Simulation summary

| Crystal | Symmetry | Case | experiment | Functional | Remark | Result |
|---|---|---|---|---|---|---|
| Bi2Sb2S3Te3 | P2/m | - | - | HSE06+D3 | - | mean atomic volume 29.8 Å³/atom |
| MgTi4N5 | Immm | - | - | HISS | - | mean density of states in a window of roughly ±0.2 eV centred on E_F 0.237 states/eV per atom |
| CdCu2GeS2Te2 | C2 | point defect Cl_Te, 1 out of 8 | - | HSE | - | calculated width of the largest electronic gap close to E_F 0.989 eV; calculated gap between the highest occupied and lowest unoccupied levels 0.000 eV |
| RuTi6Si11 | P1 | two dopants in close proximity | - | r²SCAN | - | mean density of states in a window of roughly ±0.4 eV centred on E_F 0.452 states/eV per atom |
| Sn4Ni2Co | C2/m | (110) face, 11.3 Å thin film | - | HSE03 | - | work function 4.48 eV |
| thallium nitrite | P3121 | - | a = 5.549, c = 7.323 Å (neutron powder diffraction); TlNO2 (Pm-3m): density = 5.7 g/cm³ (298 K) | r²SCAN | - | a 5.552 Å; cell parameter along the c axis 7.327 Å; D_calc 6.378 g cm⁻³; avg. NN distance r_NN 1.660 Å; average nearest-neighbor distance around Tl (CN = 10) 3.059 Å |
| InGaAs2 | Amm2 | Sn substituting for As (next to 1 As and 5 In), 1 in 24 | - | optB88-vdW | doubtful: it includes the strain energy of another functional's geometry | substitution energy 0.44 eV |
| CuAg8 | P-3m1 | point defect Cu_i⁰, supercell of 36 atoms | - | GGA-PBEsol | - | mean density of states in a window of roughly ±0.4 eV centred on E_F 0.275 states/eV per atom |
| Al2GaAs3 | P63mc | point defect Ge_As (next to 4 Al), 1 out of 24 | - | GGA-PBEsol | doubtful: the moment doesn't fit the electron count, so bands are partly filled on this k-mesh | total magnetization of the cell 0.556 μ_B; maximum site-projected spin moment 0.096 μ_B |
| Ir2AuZn4 | Cmmm | Ga substituting for Zn (11-fold site), 1 in 16 | - | r²SCAN+SOC | doubtful: it includes the strain energy of another functional's geometry | substitution energy -0.40 eV |
| Pt6FeV2 | P-62m | point defect Pt_V⁰, supercell of 27 atoms | - | GGA-PBEsol | not the ground state | mean density of states in a window of roughly ±0.4 eV centred on E_F 0.881 states/eV per atom; spin polarisation near the Fermi level -8.10 %; maximum site-projected spin moment 2.882 μ_B |
| MnCo8 | I4/mmm | (001) surface, 3.5 Å film | - | GGA-PBEsol | - | surface energy σ 2.80 J/m² |